Mo3Nb2Ti(010) slab (Amm2), 11.4-Å-thick slab by r²SCAN+SOC -> average DOS within approximately ±0.2 eV of the Fermi level 1.044 states/eV per atom
Sb2SeTe2 (C2/m) by rev-vdW-DF2 -> mean atomic volume 31.0 Å^3/atom [measured: Sb2SeTe2 (R-3m): volume = 30.32 Å³/atom (302 K, diffraction)]